Simulation summary

tetragonal PdS; MS2; cell volume per atom 17.3 Å^3/atom; vs lab value: volume 17.07 Å³/atom (diffraction)
antifluorite Li2Se (Fm-3m); r2SCAN0; cell volume per atom 17.7 Å^3/atom; vs lab value: volume 18.05 Å³/atom (diffraction)
mullite-type BiMn2O5; r2SCAN+D3; cell volume per atom 11.4 Å^3/atom; vs lab value: volume 11.59 Å³/atom (diffraction)
K6Yb3P5S20 (C2/c, monoclinic); RPBE; cell volume per atom 32.1 Å^3/atom
CoBr2 (P-3m1, trigonal); rev-vdW-DF2; cell volume per atom 23.6 Å^3/atom
gamma'-MoC (P63/mmc, hexagonal); BEEF-vdW; cell volume per atom 10.5 Å^3/atom
C16 Zr2Ni (I4/mcm); BEEF-vdW; cell volume per atom 18.6 Å^3/atom; vs lab value: volume 18.32 Å³/atom (diffraction)
K3Ta2AsS11 (Cc); HSE06+D3; cell volume per atom 23.1 Å^3/atom; vs lab value: volume 24.22 Å³/atom (100 K, diffraction)
Cs2HgSn3S8 (P212121, orthorhombic); r2SCAN+D4; cell volume per atom 30.9 Å^3/atom; vs lab value: volume 30.25 Å³/atom (293 K, diffraction)
CsSbSe2 (P21/c, monoclinic); B3LYP; cell volume per atom 43.1 Å^3/atom; vs lab value: volume 35.65 Å³/atom (diffraction)
HfAu2 (I4/mmm); PBE0; cell volume per atom 18.4 Å^3/atom
body-centered cubic V; r2SCAN+rVV10; cell volume per atom 13.2 Å^3/atom; vs lab value: volume 13.86 Å³/atom (diffraction)
LiTi2O4 spinel; r2SCAN+U; cell volume per atom 10.7 Å^3/atom; vs lab value: volume 10.55 Å³/atom (diffraction)
alpha-CdSO4 (Pmn21, orthorhombic); optB88-vdW; cell volume per atom 12.4 Å^3/atom; vs lab value: volume 12.12 Å³/atom (diffraction)
orthorhombic LaGaO3 (Pnma, orthorhombic); r²SCAN; cell volume per atom 11.9 Å^3/atom; vs lab value: volume 11.74 Å³/atom (diffraction)
Na2Ti2Sb2O (I4/mmm, tetragonal); r2SCAN+D3; cell volume per atom 19.9 Å^3/atom; vs lab value: volume 20.40 Å³/atom (diffraction)